With DFT-HSE06, we obtain for YO2 (space group C2/m) (on the lattice of LaO2) a calculated smallest direct gap of 5.389 eV.

Calculations on Ta$_2$O$_5$ (space group C2/m) (under biaxial strain of +2% in the (100) plane) with DFT-HSE06 yield a calculated smallest direct gap of 4.313 eV. As measured, unstrained Ta2O5 (Amm2) has a band gap of 4.0 eV (powder, diffuse reflectance).